Computed values

crystal & symmetry & case & method & volume [Å³/atom] & expt. \\
\hline
Ga$_{3}$PtMg$_{2}$ & P6$_{3}$/mmc, #194 & no spin & DFT (r2SCAN) & 16.6 & - \\
Zr2Ti2N3 & Cmmm & - & DFT (r2SCAN) & 12.3 & - \\
YNaCs$_{2}$H$_{3}$F$_{3}$ & R-3m, #166 & - & DFT (r2SCAN) & 20.1 & - \\
TiGaO$_{3}$F & P4/m, #83 & - & DFT (r2SCAN) & 12.7 & - \\
AuPdCu$_{2}$O$_{4}$ & Pnnm, #58 & - & DFT (r2SCAN) & 12.2 & - \\
Sn4Se3S & Pm & - & r2SCAN+rVV10 & 26.6 & - \\
Cu$_{6}$CsO$_{8}$ & Pmmm, #47 & - & DFT (r2SCAN) & 14.7 & - \\
CdCu$_{2}$SiTe$_{2}$Se$_{2}$ & Fmm2, #42 & - & r2SCAN+rVV10 & 24.8 & - \\
NaMo3B8 & C2/m & - & DFT (r2SCAN) & 8.8 & - \\
Mg2HfTiN4 & I-4m2 & - & DFT (r2SCAN) & 10.4 & - \\
K$_{3}$H(CO$_{3}$) & R-3c, #167 & - & r2SCAN+rVV10 & 16.1 & - \\
Cu$_{9}$BaGe$_{4}$ & I4/mcm, #140 & - & DFT (r2SCAN) & 14.7 & volume = 14.91 Å³/atom (diffraction) \\
Zr$_{2}$Ga$_{4}$Sc$_{3}$NaN$_{10}$ & R3m, #160 & - & DFT (r2SCAN) & 11.9 & - \\
AlTaSc$_{2}$C$_{2}$ & P6$_{3}$/mmc, #194 & - & DFT (r2SCAN) & 14.8 & - \\
Hf$_{4}$TlC$_{2}$Bi$_{3}$ & R-3m, #166 & - & DFT (r2SCAN) & 22.1 & - \\
Sn$_{2}$Pt$_{2}$GeTe$_{2}$ & F-43m, #216 & - & r2SCAN+rVV10 & 26.3 & - \\
ordered AgAlSe$_{0.5}$S$_{1.5}$ & C2, #5 & - & hybrid DFT (HSE06) & 22.2 & - \\
Zr5CSb3 & Pnma & - & DFT (r2SCAN) & 28.0 & - \\
MoNbInO$_{7}$ & P2$_{1}$/m, #11 & - & r2SCAN+rVV10 & 13.1 & - \\
Sb$_{2}$O$_{3}$ (antimony trioxide) & Pccn, #56 & - & r2SCAN+rVV10 & 16.3 & volume = 16.56 Å³/atom (diffraction) \\
SnHgCu$_{2}$SeS$_{3}$ & Cm, #8 & - & r2SCAN+rVV10 & 21.8 & - \\
Co$_{8}$AgLi$_{7}$C$_{32}$O$_{32}$ & R3m, #160 & - & DFT (r2SCAN) & 17.2 & - \\
Ga$_{6}$PdLa & P4/mmm, #123 & - & DFT (r2SCAN) & 19.0 & - \\
TiTaPt2 & P4/mmm & no spin & DFT (r2SCAN) & 15.7 & - \\
In$_{2}$Au$_{4}$K & I4/mmm, #139 & - & DFT (r2SCAN) & 21.6 & In2Au4K (I4/mcm): volume = 22.45 Å³/atom (293 K, diffraction) \\
Ni$_{2}$Ge$_{2}$P & P2$_{1}$/m, #11 & - & DFT-PBEsol & 14.3 & - \\
Ir$_{6}$Fe$_{7}$Sb$_{7}$ & R3, #146 & - & DFT (r2SCAN) & 18.8 & - \\
Ir2Te3Se3 & Pmn21 & no spin & r2SCAN+rVV10 & 23.1 & - \\
Ag2In6Ga2As7Te3 & C2 & - & DFT (r2SCAN) & 28.6 & - \\
Ti$_{8}$Hg$_{4}$N$_{7}$ & P-3m1, #164 & - & DFT (r2SCAN) & 12.6 & - \\
Cu$_{15}$B$_{16}$HSe$_{31}$S & P1, #1 & - & r2SCANh & 16.7 & - \\
SbSiN & Pca21 & - & DFT (r2SCAN) & 22.3 & - \\